{"compound": "zinc carbodiimide (ZnCN2)", "space_group": "No. 5", "system": "gallium dopant on a carbon site (GaC), 1 in 8", "method": "HSE", "theoretical widest band gap in the vicinity of the Fermi level [eV]": 1.940, "theoretical ε(lowest unoccupied) − ε(highest occupied) [eV]": 1.875, "net spin magnetic moment per cell [Bohr magnetons]": 1, "max. atomic spin moment m_s [Bohr magnetons]": 0.648, "observed": "undoped ZnCN2 (I-42d): band gap 4.32 eV (indirect gap)"}
{"compound": "Ti2RuZn", "space_group": "P4/mmm", "system": "neutral H interstitial, 32-atom cell, from the pure elements", "method": "HSE", "remark": "doubtful: it includes the strain energy of another functional's geometry", "formation energy E_f [eV]": 0.22}
{"compound": "Cr3Si-type triniobium aluminide", "system": "bismuth dopant on a niobium site (BiNb), 1 in 24", "method": "r²SCAN", "substitutional energy [eV]": 0.54}
{"compound": "Ti4CO", "space_group": "No. 109", "system": "(110) surface, 7.4 Å film", "method": "SOGGA", "theoretical energy band gap [eV]": 0.00}
{"compound": "Rh4NiZnIn2", "space_group": "P4/mmm", "system": "neutral In-on-Zn antisite, 32-atom cell", "method": "r²SCAN", "average outward displacement of the defect's nearest neighbors [Å]": 0.035, "largest host-atom relaxation distance [Å]": 0.035}
{"compound": "La2Y4LiAg5", "space_group": "No. 139", "method": "GGA-PBEsol", "density of states within about 0.4 eV of the Fermi energy [states/eV per atom]": 0.943, "mixing energy relative to LaY2Ag3 and LaY2Li3 in the P4/mmm structure [meV per atom]": -11.59}
{"compound": "Rh3Co7", "space_group": "Amm2", "system": "(110) surface, 5.8 Å film", "method": "r²SCAN", "density of states within about 0.2 eV of the Fermi energy [states/eV per atom]": 0.650, "spin polarization P close to the Fermi level [%]": -54.78, "max. atomic spin moment m_s [Bohr magnetons]": 2.195}
{"compound": "CoRuAg3Cu3", "space_group": "P2/m", "method": "GGA-PBEsol", "ρ [g/cc]": 10.30, "average nearest-neighbor distance [Å]": 2.615, "lattice parameter a [Å]": 4.654, "b-axis lattice constant [Å]": 2.652, "lattice constant c [Å]": 17.67, "β angle of the conventional unit cell [°]": 94.99}